Calculated properties

| Compound | Space group | System | Method | Remark | Result | measured |
|---|---|---|---|---|---|---|
| ordered GaP0.25As0.75 | Amm2 | - | PET-OMat-S (machine-learned potential) | without LO-TO splitting | ω_max(Γ) 323 cm⁻¹ | - |
| Sr2FeO3F | P4/nmm | +1% biaxial strain in the (001) plane | HSE06 hybrid DFT | - | total magnetic moment per atom 0.71 μB/atom | - |
| Sn2GeSi | P3m1 | +0.75% biaxial strain in the (0001) plane | PET-OMAD-S (machine-learned potential) | - | E(ε) − E(0) 1.079 meV per atom; avg. in-plane stress (+ = tension) 0.823 GPa | - |
| CdSnSi2O6 | C2/c | +1.2% biaxial strain in the (001) plane | TPSS | - | me* 1.68 m₀ | - |
| rock-salt InN | Fm-3m | - | DFT-LDA | - | bulk modulus B 185 GPa | bulk modulus 163 GPa (rock-salt, high-pressure phase, zero-pressure value, energy-dispersive XRD) |
| alpha-WP2 | - | +3% uniaxial strain along [010] | DFT (PBEsol) | - | cell volume per atom 14.7 Å³/atom | unstrained WP2 (C2/m): volume 14.60 Å³/atom (diffraction) |
| Hf5CoSn3 | P63/mcm | - | DFT (PBE) | - | density of states within about 0.4 eV of the Fermi energy 0.802 states/eV per atom | - |
| Cu | Fd-3m | - | CHGNet 0.3.0 (machine-learned potential) | without LO-TO splitting | ω_max(Γ) 393 cm⁻¹ | - |
| GdAgPb | P63/mmc | - | DFT (PBEsol) | - | total magnetic moment per atom 2.43 μB/atom | - |
| Ge15C | Amm2 | - | SevenNet-0 (machine-learned potential) | without LO-TO splitting | ω_max(Γ) 521 cm⁻¹ | - |
| Pt3NiGe2Si2 | Pm | -3% biaxial strain in the (001) plane | r2SCAN meta-GGA | - | density of states within about 0.2 eV of the Fermi energy 0.290 states/eV per atom | - |
| AgTaO3 | Pm-3m | +4.5% biaxial strain in the (001) plane | DFT-LDA | - | me* 0.32 m₀ | - |